Simulation summary

crystal  method  volume [Å³ per atom]  measured
A15 trimolybdenum silicide  HSE  14.3  volume 14.64 Å³/atom (diffraction)